Simulation summary

CuGaI4 [P2/m] by PET-OMAD-S+D3(BJ) (machine-learned potential) -> K_0 32 GPa
Ni2CuSn [R3m], biaxially strained by +2% in the (0001) plane, cell otherwise fixed by PBEsol -> mean distance to the closest neighbouring atom 2.563 Å, shortest Ni–X distance (X in the first shell) 2.546 Å, maximum first-shell Ni–neighbour separation r_max 2.981 Å
ordered CdS0.5Se0.25Te0.25 [Pm], pressurized to 0.5 GPa by PBE+D3(BJ) -> calculated minimum direct band gap 0.274 eV
AuSbV2O7 [C2], +3% biaxial strain in the (001) plane, other dimensions held by PBEsol -> E(ε) − E(0) 4.900 meV atom⁻¹, average in-plane stress (tensile positive) 2.016 GPa
pyrochlore Hg2Nb2O7, biaxially strained by +1% in the (001) plane, cell otherwise fixed by MACE-MPA-0 (machine-learned potential) (remark: without LO-TO splitting) -> highest optical phonon frequency at Γ 798 cm^-1
ordered Al0.5InGa0.5O3 [R3] by PET-MAD-S 1.6 (machine-learned potential) -> VRH shear modulus G 90.52 GPa, isotropic Young's modulus in the Voigt–Reuss–Hill (VRH) scheme 236.3 GPa, second-order elastic constant C11 359.8 GPa, second-order elastic constant C12 170.1 GPa, second-order elastic constant C13 121.2 GPa, second-order elastic constant C33 294.1 GPa
InGa3Al2N6 [P-4m2], (110) plane strained biaxially by -1.5% by PBE -> V/N 11.8 Å3/atom
CaMnAsBi [I4/mmm], +4.5% biaxial strain in the (001) plane, other dimensions held by PBEsol -> net magnetic moment μ 0.00 μB/atom
C54 TiSi2 [Fddd] by PET-OMat-S (machine-learned potential) -> V/N 14.1 Å3/atom; vs experiment: volume = 14.14 Å³/atom (diffraction)
Ti2W2AlC3 [P3m1], uniaxial strain ∥ [0001]: +2% by revPBE -> DOS near E_F (about ±0.4 eV) 0.296 states/eV per atom
ZnBi2PbO6 [R3] by PBEsol -> hole effective mass (harmonic mean over directions) 2.622 m₀
Fe6PtGe [P4/mmm], uniaxial strain ∥ [001]: -0.8% by WC -> DOS near E_F (about ±0.2 eV) 0.788 states/eV per atom, spin polarisation in the vicinity of the Fermi level -23.01 %, largest local spin magnetic moment μ_spin 2.588 μ_B
W3MoTe8 [Pmm2] by HSE06@PBE -> calculated minimum direct band gap 1.294 eV
BiRuO3 [R3c] by PBEsol -> lattice parameter along the a axis 5.734 Å, unit-cell edge length c 12.41 Å, density 10.09 g/cm³, mean distance to the closest neighbouring atom 2.098 Å, shortest Ru–X distance (X in the first shell) 2.033 Å, maximum first-shell Ru–neighbour separation r_max 2.051 Å
BaCu2PBr [I4mm], (001) plane strained biaxially by +1% by PBE -> strain perpendicular to the (001) plane -0.232 %
NiGe2 [Cmce] by vdW-DF-cx -> DOS near E_F (about ±0.4 eV) 0.374 states/eV per atom
Mn3Ag2Ge3 [Pn-3m] by PBE -> largest local spin magnetic moment μ_spin 3.460 μ_B
Ga3Al3P5As [Pmm2], +0.5% uniaxial strain along [100] by PET-MAD-S 1.6 (machine-learned potential) -> E(ε) − E(0) 0.203 meV atom⁻¹, uniaxial stress (tension positive) 0.611 GPa
ordered NbS0.25Se1.75 [Pm] by r2SCAN+rVV10 (remark: doubtful: it includes the strain energy of another functional's geometry) -> formation enthalpy -0.99 eV/atom
Mg2Zn2STe3 [Pmm2] by PBEsol -> m_e* 0.15 m₀
Mg2AsBr [R3m], at 6 GPa by PBE+D3(BJ) -> calculated energy band gap 0.38 eV
FePdCo2 [I4/mmm] by r2SCAN+rVV10 -> net magnetic moment μ 1.77 μB/atom
YSc2In2N5 [R-3m], (0001) plane strained biaxially by +0.8% by PBEsol -> m_e* 0.35 m₀
SrPb3 [Pm-3m], (111) plane strained biaxially by +3% by r2SCAN -> V/N 32.7 Å3/atom; vs experiment: unstrained SrPb3 (P4/mmm): volume = 30.84 Å³/atom (diffraction)
Ir6Pt [R-3m], uniaxial strain ∥ [0001]: +1% by PBE -> ⟨ε_⊥⟩ -0.222 %
MnSe [Fm-3m], pressurized to 3 GPa by PBEsol -> lattice parameter along the a axis 5.175 Å, density 6.418 g/cm³, mean distance to the closest neighbouring atom 2.587 Å, mean bond length between the Mn site and its 6 nearest neighbours 2.587 Å; vs experiment: MnSe (cubic, Fm-3m) at ambient pressure: density = 5.59 g/cm³ (288 K); MnSe (α, cF8, Fm-3m) at ambient pressure: a = 5.45 Å
tetragonal WO3 [P4/nmm] by LDA -> V/N 13.6 Å3/atom; vs experiment: volume = 13.83 Å³/atom (diffraction)
GaVS4 [Cmcm], (001) plane strained biaxially by +1.6% by PET-OMAD-S (machine-learned potential) -> V/N 20.9 Å3/atom
ordered Ga1.5Al0.5O3 [Cm] by PBEsol -> hole effective mass (harmonic mean over directions) 2.961 m₀
ordered WS0.75Se1.25 [P3m1], P3m1-type order, 15% pairs of dissimilar atoms by PET-OMAD-S+D3(BJ) (machine-learned potential) -> E_rel (reference: P3m1 ordering, 30% unlike pairs) 3.246 meV atom⁻¹
NaYF4 [R-3m] by PBE -> V/N 14.5 Å3/atom
Ge3Si3N8 [P31c], +2% biaxial strain in the (0001) plane by r2SCAN -> V/N 11.7 Å3/atom